When tetragonal EuPdAgAs₂ in P4/nmm, tetragonal is calculated with WC (remark: doubtful), the density of states within about 0.2 eV of the Fermi level is 0.672 states/eV per atom and the spin polarisation near the Fermi level is 50.40 %.

We ran PBE on MgO in Fm-3m (+1% biaxial strain in the (001) plane) and found that its theoretical smallest direct gap is 4.334 eV. As measured, unstrained MgO (Fm-3m) has a band gap of 7.8 eV (direct).

We ran RPBE on cubic niobium metal in Im3̄m, cubic and found that its density of states within about 0.2 eV of the Fermi level is 1.566 states/eV per atom and its mean Fermi velocity is 5.427 10⁵ m/s.

We ran r2SCAN on Zn4Ta2O9 in P-3c1 (-1.5% biaxial strain in the (0001) plane) and found that its hole mass (harmonic mean over directions) is 1.467 m_e, its energy relative to the unstrained cell is 5.442 meV/atom and its mean in-plane stress, positive in tension is -5.266 GPa.

When Ba3CdF8 in Pm is calculated with PBEsol (remark: doubtful), the hole mass (harmonic mean over directions) is 4.577 m_e.

We ran PBEsol on B2 RuNb and found that its density is 10.43 g/cm³, its mean distance to the nearest neighbour is 2.717 Å, its lattice constant a is 3.137 Å and its mean distance from the Nb site to its 8 nearest neighbours is 2.717 Å. Experimentally, it has a = 3.184 Å (diffraction).

We ran PBEsol on a 2D form of GeGaSbTe₄ (+1.2% biaxial strain in its plane) (remark: doubtful) and found that its electron affinity is 4.4 eV.

When orthorhombic SmLaRh₂Pt₂ in Imm2, orthorhombic is calculated with PBEsol, the lattice constant a is 5.367 Å, the lattice constant b is 5.406 Å, the lattice constant c is 7.616 Å, the density is 13.30 g/cm³ and the mean distance to the nearest neighbour is 2.838 Å.

When Na3As-type lithium phosphide (+1% biaxial strain in the (0001) plane) is calculated with CHGNet 0.3.0 (machine-learned potential) (remark: without LO-TO splitting), the highest zone-center phonon is 426 cm-1.

When TaNb2C3 in P-3m1 (+0.8% biaxial strain in the (0001) plane) is calculated with MACE-MPA-0 (machine-learned potential), the energy relative to the unstrained cell is 2.578 meV/atom and the mean in-plane stress, positive in tension is 4.516 GPa.

We ran PET-MAD-S 1.6 (machine-learned potential) on Mg5Zn3S4Se4 in Cm (remark: without LO-TO splitting) and found that its highest zone-center phonon is 383 cm-1.

We ran SevenNet-l3i5 (machine-learned potential) on tetragonal Ba₂ZrPbO₆ in P4/mmm, tetragonal and found that its elastic constant C44 is 65.53 GPa.

When orthorhombic ZrW₂TiSi₄ in Pmm2, orthorhombic (at 8 GPa) is calculated with r2SCAN, the density of states within about 0.2 eV of the Fermi level is 0.353 states/eV per atom.

When Al4TeSe2S in P3m1 is calculated with PBE+D3(BJ), the formation energy is -0.6 eV/atom.

We ran SevenNet-0 (machine-learned potential) on tetragonal Pb₂SnTiO₆ in P4/mmm, tetragonal (remark: without LO-TO splitting) and found that its highest zone-center phonon is 715 cm-1.

We ran LDA on D022 vanadium trialuminide in I4/mmm, tetragonal (remark: doubtful) and found that its density of states within about 0.2 eV of the Fermi level is 0.220 states/eV per atom.

We ran PBE on cubic nickel germanide in Pm3̄m, cubic and found that its bulk modulus is 134 GPa.

We ran r2SCAN on monoclinic ordered W₀.₅Mo₀.₅O₃ in P2₁, monoclinic and found that its volume is 14 Å³/atom.

When cubic sulphur in Pm3̄m, cubic is calculated with rSCAN, the volume is 17 Å³/atom. When S (Fddd) is measured, the volume is 25.32 Å³/atom (diffraction).

We ran RPBE on W3MoC4 in Amm2 and found that its formation energy is -0.2 eV/atom.

We ran WC on tetragonal NbTiO₄ in P4/mmm, tetragonal (+1.6% uniaxial strain along [001]) and found that its magnetic moment is 0.2 μB/atom.

When orthorhombic ordered TlCl₀.₅I₀.₅ in Amm2, orthorhombic is calculated with GLLB-SC, the hole mass (harmonic mean over directions) is 0.365 m_e.

When tetragonal GeSi₂ in I4̄m2, tetragonal is calculated with LDA, the volume is 20 Å³/atom.

When cubic PbHfO3 in Pm-3m (started as Pmmm) is calculated with PBE, the energy relative to the Pm-3m structure is 0.00 meV/atom.